First-principles data

crystal & symmetry & system & functional & remark & computed smallest valence-to-conduction band gap at the same k-point [eV] & measured \\
\hline
θ-aluminum oxide(100) & No. 12 & 11.6 Å thick film & DFT (PBE) & - & 4.369 & bulk Al2O3 (α, R-3c): band gap 8.7 eV (single crystal) \\
rock-salt lead telluride(110) & - & 13.6 Å thick film & PBE0@PBE & - & 1.836 & bulk PbTe (rocksalt, Fm-3m): smallest direct gap 0.32 eV (300 K, direct) \\
α-PbO2-type SnO2 & Pbcn & - & HSE06@PBE & - & 2.609 & SnO2 (Pbcn): band gap 3.74 eV (film, optical transmission) \\
GeSiO4 & P-421m & (100) surface, 8.6 Å film & DFT (r2SCAN) & - & 3.683 & - \\
aluminum arsenide (AlAs) & - & (110) face, 6.1 Å thick film & HSE06@PBE & - & 1.253 & bulk AlAs (zincblende, F-43m): smallest direct gap 3.03 eV (300 K, excitonic gap, high impurity content, photoluminescence) \\
Y$_3$C$_2$I(11-20) & No. 164 & 5.6 Å thick film & DFT (r2SCAN) & doubtful: the gap is so narrow that the bands may be crossed or inverted & 0.191 & - \\
LiP$_5$ & No. 33 & - & HSE06@PBE & - & 2.064 & - \\
HfSn3S4Se4 & Pm & sheet, 1 layer & HSE06@PBE & - & 1.631 & - \\